vdW-DF2 run on tetragonal La5Ag3 [P4/mmm], (110)-oriented surface, d_slab = 8.0 Å (remark: doubtful: it includes the strain energy of another functional's geometry) finished: E_surf = 0.78 J/m^2
r²SCAN+SOC run on Mg4In4Sn [I4/mmm], (001) surface, 4.4 Å film finished: DOS within ~0.2 eV of E_F = 0.475 states/eV per atom
r²SCAN+rVV10 run on tetragonal TiNb2Ge2 [P4/mbm], neutral titanium vacancy (V(Ti)), 30-site supercell, all Δμ = 0 relative to the elemental phases (remark: doubtful: it includes the strain energy of another functional's geometry) finished: formation energy = 3.13 eV
SOGGA run on tetragonal Fe4Co3PtNi2 [P4mm], (110)-oriented surface, d_slab = 8.0 Å finished: total magnetic moment per atom = 1.82 μB/atom
r2SCAN run on monoclinic In3AlGa2P6 [Cm] finished: average distance from Ga to its 4 nearest neighbors = 2.390 Å, average distance from Al to its 4 nearest neighbors = 2.400 Å
PET-OMat-S (machine-learned potential) run on hexagonal SrNiCuSi [P-6m2], (11-20)-oriented surface, d_slab = 10.1 Å finished: E_surf = 1.04 J/m^2
HSE06 run on Ni2Al5, (001) film, about 10 Å thick, with Ti for the outermost Al finished: work function = 3.84 eV
GAM run on ZrTi2Ru3 [P4/mmm] finished: DOS within ~0.2 eV of E_F = 0.266 states/eV per atom
r2SCAN run on orthorhombic Sc8As2Se5S [Immm] finished: average distance from S to its 6 nearest neighbors = 2.729 Å
PBEsol run on monoclinic Ag2ZnF5 [Cc], substitutional indium impurity at the zinc site (In(Zn)), 1-in-4 replacement finished: average bond length at the dopant site (6 nearest neighbors) = 2.087 Å, change in average atomic volume = 2.452 %
r²SCAN+rVV10+SOC run on tetragonal TiNbCo4Al2 [P-4m2], substitutional silver impurity at the titanium site (Ag(Ti)), 1-in-4 replacement (remark: doubtful) finished: substitution energy = 1.52 eV
LDA run on trigonal Zr3S4Se2 [P-3m1], neutral zirconium vacancy (V(Zr)) (next to 6 S), 36 atoms/cell (remark: doubtful: the moment doesn't fit the electron count, so bands are partly filled on this k-mesh) finished: net magnetic moment of the simulation cell (spin only) = 0.882 μ_B, maximum spin magnetic moment on a single atom = 0.092 μ_B
HISS run on HfV2O7 [Pa-3] finished: calculated largest eigenvalue gap in the neighborhood of the Fermi level = 5.040 eV, calculated energy gap between occupied and unoccupied states = 5.040 eV
HSE12 run on tetragonal Al2PSb [I-42d], (110)-oriented surface, d_slab = 10.3 Å finished: CBM depth below vacuum = 4.30 eV
r2SCAN run on wurtzite-stannite Cu2CdGeS4 [Pmn21], substitutional bismuth impurity at the germanium site (Bi(Ge)), 1-in-4 replacement finished: substitution energy = 1.56 eV
HISS run on AuGaTe3 [P-1], (010) surface, 6.4 Å film finished: ionization potential (IP) = 4.98 eV
LDA run on ZrPd2In, (110)-oriented slab, ~7 Å thick finished: calculated VBM–CBM gap = 0.00 eV
r2SCAN run on monoclinic Ti3Fe5RuSiGe2 [Cm] finished: bulk elastic modulus = 239 GPa
HSEsol run on BaPt2As2 [I4/mmm], (100) surface, 4.5 Å film finished: calculated VBM–CBM gap = 0.00 eV
PBEsol run on rhombohedral Pb7S5Se2 [R-3m], neutral lead vacancy (V(Pb)) (site 3 of 4), 42 atoms/cell finished: calculated largest eigenvalue gap in the neighborhood of the Fermi level = 0.364 eV, calculated energy gap between occupied and unoccupied states = 0.000 eV
HISS run on tetragonal LiGaO2 [I-42d], (110)-oriented surface, d_slab = 6.3 Å finished: calculated E_g (direct) = 5.320 eV [measured: LiGaO2 (Pna21): optical gap 5.6 eV (at an unstated temperature, on a sample made by ion exchange)]
HSE06 run on tetragonal InAlBi2 [I-42d], (110)-oriented surface, d_slab = 4.6 Å finished: calculated E_g (direct) = 1.651 eV
r²SCAN+SOC run on trigonal CaGe2 [P-3m1], neutral calcium vacancy (V(Ca)) (8-fold site), in the germanium-rich limit, using a cell of 36 atoms (remark: doubtful: it includes the strain energy of another functional's geometry) finished: formation energy = 1.12 eV
r2SCAN run on Ca2BiS [R-3m], (11-20) surface, 4.0 Å film (remark: doubtful) finished: DOS within ~0.2 eV of E_F = 0.087 states/eV per atom